| Compound | Symmetry | Case | Functional | Remark | Result | experimental value |
|---|---|---|---|---|---|---|
| ZB indium phosphide | - | -1% biaxial strain in the (001) plane | HSE06@PBE | - | theoretical Eg 1.10 eV | unstrained InP (F-43m): band gap = 1.35 eV (300 K) |
| orthorhombic ordered Mg0.5Zn0.5Se0.5Te0.5 | Pmm2, no. 25 | +1% biaxial strain in the (001) plane | PBEsol+U | - | theoretical lowest direct bandgap 1.307 eV | - |
| ordered Sn3Mg0.5Zn0.5O4 | - | isolated sheet, +4% biaxial strain in its plane | GGA-PBEsol | - | theoretical lowest direct bandgap 2.487 eV | - |
| rock-salt RbBr | Fm-3m | +3% biaxial strain in the (110) plane, other dimensions held | PBE0@PBE | - | theoretical lowest direct bandgap 5.899 eV | unstrained RbBr (rock salt, Fm-3m): band gap = 7.2 eV (mostly low-temperature values) |
| TaSn3Se8 | P2/m | +1% biaxial strain in the (010) plane | r2SCAN+D3(BJ) | - | longest Sn–neighbour distance in the first coordination sphere 2.790 Å; lattice strain perpendicular to the (010) planes -0.282 % | - |
| tetragonal ordered CuCd0.5Zn0.5O2 | P4/mmm, no. 123 | - | GGA-PBE | - | mass per unit volume 6.989 g cm⁻³; average nearest-neighbor distance 2.218 Å; a-axis length 4.445 Å; c-axis lattice parameter 4.436 Å; mean bond length between the Cu site and its 6 nearest neighbours 2.221 Å | - |
| orthorhombic ordered Hf0.25Zr0.75O2 | Pmm2, no. 25 | - | PBE0@PBE | - | theoretical lowest direct bandgap 6.955 eV | - |
| trigonal IrPd2NiSi2 | P3m1, no. 156 | - | PET-OMat-S (machine-learned potential) | - | minimum optical phonon frequency ω_min at the Γ point (imaginary modes negative) 100.3 cm⁻¹ | - |
| hexagonal manganese bismuth | P63/mmc, no. 194 | - | AM05 | - | average DOS within approximately ±0.2 eV of the Fermi level 0.532 states/eV per atom; average Fermi velocity 5.191 10⁵ m/s; spin polarization ratio near the Fermi energy -0.09 %; maximum atom-resolved spin moment 3.383 Bohr magnetons | ordered moment = 3.5 μB (single crystal, for Mn, 300 K, single-crystal neutron diffraction) |
| orthorhombic AlGa2PAs2 | Imm2, no. 44 | - | GGA-PBE | doubtful | static εr 13.8 | - |
| monoclinic Al4Sb3Bi | Cm, no. 8 | - | GGA-PBEsol | - | V/N 29.9 Å³/atom | - |
| rhombohedral GST124 | R-3m, no. 166 | -1.2% biaxial strain in the (0001) plane | GGA-PBEsol | - | strain energy per atom 1.662 meV atom⁻¹; average in-plane stress (tensile positive) -0.694 GPa | - |